- fcc elemental tantalum: LDA volume per atom 17.7 Å³/atom; vs expt.: Ta (P-421m): volume = 18.41 Å³/atom (diffraction)
- In2Al2PAs3 (space group Cmm2), biaxial ε∥ = +1.5%, (001) plane: PBEsol+D3(BJ) elastic strain energy 2.918 meV per atom, mean in-plane normal stress in the tension-positive convention 1.344 GPa
- UIrSi2 (space group Immm): PET-OMat-S (machine-learned potential) E_form -0.65 eV/atom
- Fe3Pt2Pd3 (space group P-4m2): EAM (force field) softest optical mode frequency at q = 0 (negative if unstable) 89.92 cm-1
- VFe (space group P4/mmm): mTASK (remark: doubtful) computed electronic band gap 0.00 eV
- CrFeNi6 (space group P4/mmm): PET-OMat-S (machine-learned potential) compression modulus 165 GPa
- K5AgO2Se (space group P4/mmm), ε_[001] = -1%, uniaxial: HISS computed electronic band gap 3.28 eV
- C22H12N2O2S (space group P-1), under 2 GPa pressure: r2SCAN+D3(BJ) (remark: without LO-TO splitting) highest optical phonon frequency at Γ 3280 cm-1
- BeZnSe2 (space group Pmc2_1): HSE06 unit-cell parameter a 3.803 Å, b-axis lattice constant 6.658 Å, c-axis length 6.293 Å, ρ 4.843 g/cm³, mean nearest-neighbor separation 2.290 Å
- Ti2Mo2AgCu3 (space group P4mm): SCAN mean density of states in a window of roughly ±0.2 eV centred on EF 0.986 states/eV per atom
- V7Ge (space group Pm-3): r2SCAN volume per atom 13.3 Å³/atom
- CoAg6Cu5 (space group Immm): r2SCAN volume per atom 14.5 Å³/atom
- PdGe4 (space group P3121): LDA (remark: doubtful: it includes the strain energy of another functional's geometry) E_form -0.10 eV/atom
- URh2Si2 (space group P4/nmm): PET-OMat-S (machine-learned potential) elastic stiffness coefficient c44 62.66 GPa, νH 0.334, longitudinal sound speed in the polycrystalline material 4.852 km s⁻¹, transverse sound velocity vt of the polycrystalline aggregate 2.422 km s⁻¹, Debye temperature derived from elastic moduli 317.8 K
- KRbSn2O3 (space group R-3m): MACE-MPA-0 (machine-learned potential) E_form -1.55 eV/atom
- V2MnGa (space group Ama2): RPA@r2SCAN E_form -0.28 eV/atom
- HfZr2Ag (space group P4/mmm): PET-MAD-S 1.6 (machine-learned potential) elastic stiffness coefficient c44 63.55 GPa, νH 0.327, longitudinal sound speed in the polycrystalline material 3.873 km s⁻¹, transverse sound velocity vt of the polycrystalline aggregate 1.962 km s⁻¹, Debye temperature derived from elastic moduli 234.9 K
- GaSnBi (space group I4mm): mBEEF computed electronic band gap 0.00 eV
- Bi3SbV4O16 (space group P2), biaxial ε∥ = +0.8%, (100) plane: r2SCAN (remark: doubtful) directionally averaged hole effective mass (harmonic mean) 1.376 m0
- Hf4CoNi3Si4 (space group Pmm2): vdW-DF-C09 (remark: doubtful: it includes the strain energy of another functional's geometry) E_form -0.44 eV/atom
- MnNi5Ga4 (space group P4/mmm), with the lattice vectors of MnNi5Al4: mBEEF mean density of states in a window of roughly ±0.2 eV centred on EF 0.467 states/eV per atom, spin polarization near EF -15.02 %, maximum spin magnetic moment on a single atom 3.788 μB
- Ti5Ta (space group P-62m): r2SCAN+rVV10 volume per atom 17.3 Å³/atom
- HfZr2PdNi3P4 (space group Pm): PBEsol+DMFT largest lasting magnetic moment of any d shell in the paramagnetic regime 0.033 μB, largest instantaneous d-shell moment m_inst 0.999 μB, QP mass enhancement 1.101
- CoPt7 (space group Fm-3m), FM: HSE06 mean density of states in a window of roughly ±0.4 eV centred on EF 0.575 states/eV per atom, spin polarization near EF -20.46 %, maximum spin magnetic moment on a single atom 2.506 μB
- Zr2Ta2C3 (space group C2/m), at 3 GPa: PBEsol volume per atom 13.2 Å³/atom
- silicon(IV) sulfide (space group P4_2/nmc), with the lattice vectors of GeS2: LDA (remark: doubtful: a control may not isolate what it is meant to, or may not be quite as described) shear modulus (VRH average) 24.12 GPa, VRH-averaged elastic modulus E 58.60 GPa, elastic stiffness coefficient c11 158.7 GPa, elastic stiffness coefficient c12 -10.38 GPa, elastic stiffness coefficient c13 12.39 GPa, elastic stiffness coefficient c44 15.20 GPa
- TaRu3 (space group Pmm2), with the lattice vectors of CrRu3: LDA (VWN) mean density of states in a window of roughly ±0.2 eV centred on EF 0.968 states/eV per atom, ⟨vF⟩ 4.011 10⁵ m/s
- Co6RuNi (space group Pmm2): MGGAC total magnetic moment per atom 1.50 μB/atom
- anatase titanium(IV) oxide (space group I4_1/amd): HSE06+D3(BJ) computed smallest direct gap 3.978 eV; vs expt.: smallest direct gap = 3.5 eV (anatase)
- Rh3NiGa2 (space group P-3m1), ε_[1-100] = -3%, uniaxial: PBEsol computed electronic band gap 0.00 eV
- NbW (space group I4_1/amd): PBEsol volume per atom 16.4 Å³/atom
- C4H10Br2AuN10 (space group P-1): r2SCAN+D3(BJ) E_form -0.04 eV/atom